Calculated properties

crystal	symmetry	case	method	remark	result	experimental value
wurtzite zinc monoselenide	-	-	GGA-PBEsol	-	V/N 22.4 Å³/atom	volume = 22.39 Å³/atom (diffraction)
ZrTi3O8	P2	+0.8% [001] uniaxial strain	GFN1-xTB (tight binding)	doubtful	electron effective mass m* 4.32 mₑ	-
Pb3STe2	I4/mmm	-1.2% uniaxial strain along [001]	GGA-PBEsol	-	lattice constant a 4.455 Å; c-axis lattice parameter 18.53 Å; volumetric mass density 8.207 g/cm^3; ⟨dNN⟩ 3.019 Å; shortest Te–neighbor distance in the first coordination shell 3.150 Å; maximum distance from Te to its first-shell neighbors 3.229 Å	-
simple cubic elemental tin	-	-	GGA-PBE	-	volumetric mass density 6.739 g/cm^3; ⟨dNN⟩ 3.081 Å; lattice constant a 3.081 Å; Sn-site bond length averaged over the 6 nearest neighbours 3.081 Å	Sn (β (white), I41/amd): density = 7290 kg/m³, or 7.29 g/cm³ (293 K)
HgCdSTe	R3m	-0.75% isotropic strain within the (10-10) plane	GGA-PBEsol	-	εzz (z normal to the (10-10) plane) 0.853 %	-
Ga4SeS3	P3m1	-0.8% biaxial strain in the (0001) plane	PBE+D3(BJ)	-	lattice constant a 3.605 Å; c-axis lattice parameter 15.60 Å; volumetric mass density 4.294 g/cm^3; ⟨dNN⟩ 2.367 Å; shortest Ga–neighbor distance in the first coordination shell 2.345 Å; maximum distance from Ga to its first-shell neighbors 2.448 Å	-
wurtzite aluminium arsenide	-	-	LDA	-	V/N 22.4 Å³/atom	AlAs (F-43m): volume = 22.67 Å³/atom (diffraction)
CdBe3Te4	Cm	-	LDA	-	harmonic average of the effective mass of holes over crystal directions 0.349 mₑ	-
Ta3SiGe4	P-43m	-	WC	-	computed band gap Eg 0.00 eV	-
Sn2CO2	-	sheet, +6% biaxial strain in its plane	WC	-	IP 6.89 eV	-
TaMoNbWN4	Pmm2	+1.5% shear strain between [100] and [010]	r²SCAN	-	⟨dNN⟩ 2.185 Å; shortest Nb–neighbor distance in the first coordination shell 2.204 Å; maximum distance from Nb to its first-shell neighbors 2.240 Å	-
elemental antimony	-	nanosheet, isotropic in-plane strain of +2%	GGA-PBEsol	-	computed band gap Eg 0.00 eV	-
WVS4	P-6m2	+1% uniaxial strain along [1-100]	PBE+D3(BJ)	-	DOS within ~0.2 eV of EF 0.303 states/eV per atom; DOS spin polarization near EF -39.80 %; maximum atom-resolved spin moment 0.704 μ_B; strain energy Es 1.004 meV/atom; axial stress under uniaxial loading (tensile positive) 2.027 GPa	-
TiMo2ReS8	Imm2	+0.5% [100] uniaxial strain	GFN1-xTB (tight binding)	doubtful: it relaxed to a cell whose proportions differ from the given one's by over 8%	DOS within ~0.4 eV of EF 0.282 states/eV per atom; strain energy Es 0.160 meV/atom; axial stress under uniaxial loading (tensile positive) 0.597 GPa	-
In2O2ClBr	Pmm2	+2.25% shear, axes [100] and [001]	LDA	-	computed direct gap Eg,dir 1.979 eV	-
GeSi5C6	P3m1	4 GPa	GFN1-xTB (tight binding)	-	harmonic average of the effective mass of holes over crystal directions 1.055 mₑ	-
Al2B2N3As	P-6m2	-	r²SCAN+rVV10	-	enthalpy of formation 1.25 eV atom⁻¹	-
Cu3Ti-type Cu3Sn	-	-1.2% isotropic strain within the (001) plane	LDA	-	V/N 13.4 Å³/atom	unstrained Cu3Sn (Pmmn): volume = 14.05 Å³/atom (diffraction)
CoCu	P-6m2	-	SCAN	-	DOS within ~0.2 eV of EF 0.478 states/eV per atom; mean carrier speed at the Fermi energy 5.673 10⁵ m/s; DOS spin polarization near EF -39.40 %; maximum atom-resolved spin moment 1.911 μ_B	-
SrGeMoO6	P312	-1.5% isotropic strain within the (11-20) plane	PET-OMAD-S+D3(BJ) (machine-learned potential)	-	strain energy Es 2.676 meV/atom; mean in-plane stress σ∥ (positive = tensile) -2.158 GPa	-
WTi2VS8	Cmm2	-	TPSS	-	DOS within ~0.4 eV of EF 0.623 states/eV per atom	-
BiInS3	-	nanosheet	GGA-PBEsol	-	⟨dNN⟩ 2.656 Å; height difference Δz between the highest and lowest atoms 6.267 Å; lattice constant a 3.889 Å; average distance from the S site to the atoms in its nearest-neighbour shell 2.747 Å	-
MnCo3	R-3m	-1.5% biaxial strain in the (0001) plane	GGA-PBE	-	DOS within ~0.2 eV of EF 1.126 states/eV per atom; mean carrier speed at the Fermi energy 2.879 10⁵ m/s; DOS spin polarization near EF -39.90 %; maximum atom-resolved spin moment 2.689 μ_B	unstrained Co0.75Mn0.25 (alloy, Fm-3m): ordered moment = 0.6 μB (for Co, average moment)
LaNbO4	P2/c	on the lattice of YNbO4	HSE06@PBE	-	computed band gap Eg 5.47 eV	unstrained LaNbO4 (monoclinic fergusonite, C2/c): band gap = 4.35 eV (powder, UV-vis diffuse reflectance)
HfMoSe5	I4mm	-	GGA-PBE	-	DOS within ~0.2 eV of EF 0.645 states/eV per atom	-
edgarbaileyite (Hg6Si2O7)	-	+2% biaxial strain parallel to (010), zero out-of-plane strain	HSE06@PBE	-	computed band gap Eg 1.94 eV	-
cupric selenide	Cmcm	-1.6% isotropic strain within the (001) plane	GGA-PBEsol	-	V/N 18.5 Å³/atom	unstrained CuSe (P63/mmc): volume = 19.31 Å³/atom (diffraction)
Ba2LaTaO6	C2/m	-	GGA-PBEsol	-	V/N 15.8 Å³/atom	-
MnZn4	Im-3m	+1% [001] uniaxial strain	GGA-PBE	not the ground state	maximum atom-resolved spin moment 2.806 μ_B; strain energy Es -0.503 meV/atom; axial stress under uniaxial loading (tensile positive) -0.597 GPa	-
TaWC2	Pmm2	-	GGA-PBE	-	DOS within ~0.2 eV of EF 0.625 states/eV per atom; mean carrier speed at the Fermi energy 3.620 10⁵ m/s	-
half-Heusler zirconium nickel stannide	F-43m	+1% isotropic strain within the (001) plane	LDA	without LO-TO splitting	highest-frequency Γ mode without LO–TO splitting 227 1/cm	-
zirconium(IV) silicate	F-43m	-	PBE0	-	computed band gap Eg 7.16 eV	ZrSiO4 (body-centred tetragonal, I41/amd): band gap = 6.5 eV (approximate experimental value)